HfZr5 [P-62m]
functional: PBEsol, Reuss's bound at 300 K
PBEsol Reuss bulk modulus K_R at 300 K: 99.3 GPa

hexagonal nickel hydride [P63/mmc]
functional: PBEsol, Reuss's bound at 300 K
PBEsol Reuss bulk modulus K_R at 300 K: 197 GPa
expt.: NiH (gamma2, fcc metal lattice with octahedral H (rocksalt), Fm-3m): bulk modulus = 191 GPa (powder, 300 K, x-ray diffraction equation of state)

tetragonal NdRu2Si2 (neodymium ruthenium silicide) [I4/mmm]
functional: PBEsol, Reuss's bound at 300 K
PBEsol Reuss bulk modulus K_R at 300 K: 142 GPa

monoclinic La3Th5P8 (lanthanum thorium phosphide) [C2/m]
functional: PBEsol, Reuss's bound at 300 K
PBEsol Reuss bulk modulus K_R at 300 K: 101.2 GPa

V14RuAs [Pm-3m]
functional: PBEsol, Reuss's bound at 300 K
PBEsol Reuss bulk modulus K_R at 300 K: 202.4 GPa

cubic holmium arsenide [Fm-3m]
functional: PBEsol, Reuss's bound at 300 K
PBEsol Reuss bulk modulus K_R at 300 K: 82.6 GPa

hexagonal La7Lu intermetallic [P63/mmc]
functional: PBEsol, Reuss's bound at 300 K
PBEsol Reuss bulk modulus K_R at 300 K: 28.9 GPa

trigonal Li2BiSe2Br [P-3m1]
functional: PBEsol, Reuss's bound at 300 K
PBEsol Reuss bulk modulus K_R at 300 K: 30.9 GPa

Dy2MgSi2 [P4/mbm]
functional: PBEsol, Reuss's bound at 300 K
PBEsol Reuss bulk modulus K_R at 300 K: 81 GPa

cubic LuCu4Ga intermetallic [F-43m]
functional: PBEsol, Reuss's bound at 300 K
PBEsol Reuss bulk modulus K_R at 300 K: 121.8 GPa

cubic Hg4SbTe3 [P-43m]
functional: PBEsol, Reuss's bound at 300 K
PBEsol Reuss bulk modulus K_R at 300 K: 40.8 GPa

hexagonal Zr5Sn3N (zirconium tin nitride) [P63/mcm]
functional: PBEsol, Reuss's bound at 300 K
PBEsol Reuss bulk modulus K_R at 300 K: 124.4 GPa

orthorhombic Zr3Sn intermetallic [Cmcm]
functional: PBEsol, Reuss's bound at 300 K
PBEsol Reuss bulk modulus K_R at 300 K: 105.5 GPa

rhombohedral Pd3Tl2S2 (palladium thallium sulfide) [R-3m]
functional: PBEsol, Reuss's bound at 300 K
PBEsol Reuss bulk modulus K_R at 300 K: 61 GPa

Ra2Au3Ge5 [Ibam]
functional: PBEsol, Reuss's bound at 300 K
PBEsol Reuss bulk modulus K_R at 300 K: 64.9 GPa

Mg3Rh4As [Im-3m]
functional: PBEsol, Reuss's bound at 300 K
PBEsol Reuss bulk modulus K_R at 300 K: 148.2 GPa

tetragonal Sm2ThAlC (samarium thorium aluminum carbide) [P4/mmm]
functional: PBEsol, Reuss's bound at 300 K
PBEsol Reuss bulk modulus K_R at 300 K: 80 GPa

monoclinic DyWN2 (dysprosium tungsten nitride) [C2/m]
functional: PBEsol, Reuss's bound at 300 K
PBEsol Reuss bulk modulus K_R at 300 K: 248 GPa

Ho3In [Pm-3m]
functional: PBEsol, Reuss's bound at 300 K
PBEsol Reuss bulk modulus K_R at 300 K: 53 GPa

TmTl [Pm-3m]
functional: PBEsol, Reuss's bound at 300 K
PBEsol Reuss bulk modulus K_R at 300 K: 61 GPa

cubic Ir3Sn7 intermetallic [Im-3m]
functional: PBEsol, Reuss's bound at 300 K
PBEsol Reuss bulk modulus K_R at 300 K: 121.2 GPa

cubic TaCoSb (tantalum cobalt antimonide) [F-43m]
functional: PBEsol, Reuss's bound at 300 K
PBEsol Reuss bulk modulus K_R at 300 K: 175 GPa

tetragonal LuRhPdGe2 (lutetium rhodium palladium germanide) [I-4m2]
functional: PBEsol, Reuss's bound at 300 K
PBEsol Reuss bulk modulus K_R at 300 K: 127.9 GPa

cubic neodymium phosphide [Fm-3m]
functional: PBEsol, Reuss's bound at 300 K
PBEsol Reuss bulk modulus K_R at 300 K: 82 GPa

cubic NaMgTlPb intermetallic [F-43m]
functional: PBEsol, Reuss's bound at 300 K
PBEsol Reuss bulk modulus K_R at 300 K: 29 GPa

trigonal Li2LaSe2I [P-3m1]
functional: PBEsol, Reuss's bound at 300 K
PBEsol Reuss bulk modulus K_R at 300 K: 28.4 GPa

tetragonal palladium oxide [P42/mmc]
functional: PBEsol, Reuss's bound at 300 K
PBEsol Reuss bulk modulus K_R at 300 K: 167 GPa

TiP-type ZrAs [P63/mmc]
functional: PBEsol, Reuss's bound at 300 K
PBEsol Reuss bulk modulus K_R at 300 K: 125 GPa

NaMgGa4 [P-6m2]
functional: PBEsol, Reuss's bound at 300 K
PBEsol Reuss bulk modulus K_R at 300 K: 40 GPa

orthorhombic Yb3Rh3Ga8 intermetallic [Immm]
functional: PBEsol, Reuss's bound at 300 K
PBEsol Reuss bulk modulus K_R at 300 K: 86.9 GPa

tetragonal Al4Si9P3 [P-4m2]
functional: PBEsol, Reuss's bound at 300 K
PBEsol Reuss bulk modulus K_R at 300 K: 85 GPa

hexagonal Hf6OsSb2 (hafnium osmium antimonide) [P-62m]
functional: PBEsol, Reuss's bound at 300 K
PBEsol Reuss bulk modulus K_R at 300 K: 132 GPa